First-principles data

According to PBE+D3(BJ), rhombohedral MoW3S8 [R3m] (-2.25% (0001) biaxial strain) (remark: without LO-TO splitting) has a top zone-centre optical mode of 454 cm^-1.
At the DFT (r2SCAN) level, zinc-blende cadmium telluride (-1.5% (001) biaxial strain) (remark: without LO-TO splitting) shows a top zone-centre optical mode of 142 cm^-1. In experiments on unstrained CdTe (F-43m), the highest zone-centre phonon is 141 cm⁻¹ (Raman scattering).
According to DFT (PBEsol), monoclinic Hf2MoTiO8 [Pm] (remark: not the ground state) has a formation energy from the elements of -2.93 eV/atom.
At the PET-OMAD-S (machine-learned potential) level, hexagonal niobium phosphide [P-6m2] (+1.5% equibiaxial strain in (0001), other strain components zero) shows a lowest ω_opt(Γ) (< 0 if imaginary) of 341.0 cm^-1.
At the PET-OMat-S (machine-learned potential) level, Cd2SSe [P-4m2] (-2% uniaxial strain along [100]) (remark: without LO-TO splitting) shows a top zone-centre optical mode of 241 cm^-1.
At the DFT (r2SCAN) level, a 2D sheet of PtSSe shows an electron affinity χ of 4.47 eV.
According to revPBE, fcc cobalt has a density of electronic states g(E) within roughly 0.2 eV on either side of the Fermi level of 1.181 states/eV per atom, an avg. Fermi velocity vF of 3.722 10⁵ m/s, a spin polarization around the Fermi energy of -74.28 %, a G_Hill of 97.33 GPa, a Hill-averaged Young's modulus of 250.3 GPa and a C11 of 273.7 GPa. Experiment gives it a Young's modulus of 199.7 GPa (β (fcc), 298 K) and a C11 of 225 GPa (298 K). Experiment gives Co (P63/mmc) a shear modulus of 75 GPa.
At the hybrid DFT (HSE06) level, tetragonal InScAl2N4 [P-42m] (in the InGaAl2N4 lattice) shows a calculated lowest direct bandgap of 4.194 eV.
At the DFT (PBE) level, monoclinic TiNb2Mo5 [Cm] (-0.8% (001) biaxial strain) shows a density of electronic states g(E) within roughly 0.2 eV on either side of the Fermi level of 0.679 states/eV per atom, a strain energy per atom of 2.634 meV atom⁻¹ and a ⟨σ∥⟩ (tension positive) of -2.920 GPa.
According to DFT (r2SCAN), TaRe [Cmmm] (+0.5% uniaxial strain along [010]) has a density of electronic states g(E) within roughly 0.2 eV on either side of the Fermi level of 0.456 states/eV per atom and an avg. Fermi velocity vF of 7.445 10⁵ m/s.
At the DFT (PBEsol) level, monoclinic In2Ga3AlP6 [Cm] shows an electron band mass of 0.17 m₀.
At the DFT (r2SCAN) level, rhombohedral Pb2HfSnO6 [R3m] shows a calculated lowest direct bandgap of 3.455 eV.
At the PET-OMat-S (machine-learned potential) level, tetragonal HfSi5N8 [I-4] shows a formation energy from the elements of -1.05 eV/atom.
At the DFT (r2SCAN) level, a 2D sheet of HfSnSe2Te2 (remark: doubtful: it includes the strain energy of another functional's geometry) shows a formation energy from the elements of -0.69 eV/atom.
According to MACE-MPA-0 (machine-learned potential), SnGe4 [R3m] has a bulk elastic modulus of 63 GPa.
At the DFT (PBEsol) level, Cu2FeSSe2 [P3m1] (+1% uniaxial strain along [11-20]) shows a lattice constant a of 3.749 Å, a unit-cell edge length c of 17.20 Å, a crystallographic density Dx of 5.871 g/cm³, an average distance from each atom to its closest neighbor of 2.287 Å, a shortest center-to-vertex distance in the S coordination polyhedron of 2.214 Å and a longest S bond length in the first coordination shell of 2.497 Å.